{"formula": "K2RbBiF6", "sg": "R3", "case": "ε_biax = +1% in the (11-20) plane", "xc": "PBEsol+D3", "calculated band gap [eV]": 4.81}
{"formula": "IBr3", "sg": "P-1", "case": "at 3 GPa", "xc": "HSE06+D3", "lowest optical phonon frequency at Γ (imaginary shown as negative) [cm^-1]": 47.67}
{"formula": "WRu2Cu", "sg": "Cmcm", "xc": "MACE-MPA-0 (machine-learned potential)", "cell volume per atom [Å³/atom]": 13.8}
{"formula": "NaYBi2O6", "sg": "R3", "xc": "HSE06", "cell volume per atom [Å³/atom]": 14.9}
{"formula": "delafossite LaCuO2", "sg": "R-3m", "experiment": "a = 3.83, c = 17.1 Å (diffraction)", "xc": "r2SCAN", "cell length a [Å]": 3.844, "unit-cell parameter c [Å]": 16.95, "density ρ [g/cc]": 5.384, "mean nearest-neighbour (NN) spacing [Å]": 1.964, "mean bond length at the La site for 6-fold coordination [Å]": 2.443}
{"formula": "AuAlS2", "sg": "I4/mcm", "xc": "SG4", "lowest optical phonon frequency at Γ (imaginary shown as negative) [cm^-1]": -222.0}
{"formula": "Pt2Cu3", "sg": "R-3m", "case": "-2.4% biaxial strain in the (0001) plane", "xc": "r2SCAN", "remark": "without LO-TO splitting", "highest optical phonon frequency at Γ [cm^-1]": 249}
{"formula": "CaRu2O6", "sg": "P-31m", "xc": "MACE-MPA-0 (machine-learned potential)", "elastic constant C44 [GPa]": 23.16, "νH": 0.308, "longitudinal sound speed in the polycrystalline material [km/s]": 4.785, "speed of sound (shear waves, polycrystal) [km/s]": 2.522, "Debye temperature from elastic constants [K]": 354.6}
{"formula": "ordered Sc0.5In0.25Ga0.25N", "sg": "R3m", "xc": "RPA@r2SCAN", "formation enthalpy [eV atom⁻¹]": -1.03}
{"formula": "In2SeI4", "sg": "I4/mmm", "xc": "LDA", "calculated smallest valence-to-conduction band gap at the same k-point [eV]": 0.706}
{"formula": "ZrTaFe2", "sg": "P4/mmm", "xc": "HSE06", "remark": "doubtful", "lowest optical phonon frequency at Γ (imaginary shown as negative) [cm^-1]": -59.11}
{"formula": "CaAu2Ga3", "sg": "P6/mmm", "xc": "PET-MAD-S 1.6 (machine-learned potential)", "cell volume per atom [Å³/atom]": 19.5}
{"formula": "Cs2AuCl", "sg": "Fm-3m", "xc": "rSCAN", "calculated smallest valence-to-conduction band gap at the same k-point [eV]": 3.614}
{"formula": "ordered Hf0.75Zr0.25B", "sg": "Cm", "xc": "r2SCAN+SOC", "remark": "doubtful: it includes the strain energy of another functional's geometry", "formation enthalpy [eV atom⁻¹]": -0.77}
{"formula": "KCuH2", "sg": "C2/m", "case": "under uniaxial strain of +3% in the [001] direction, other dimensions fixed", "xc": "HSE06", "calculated band gap [eV]": 2.24}
{"formula": "Cd2HgS2Se", "sg": "P1", "xc": "PET-OMat-S+D3(BJ) (machine-learned potential)", "compression modulus [GPa]": 39}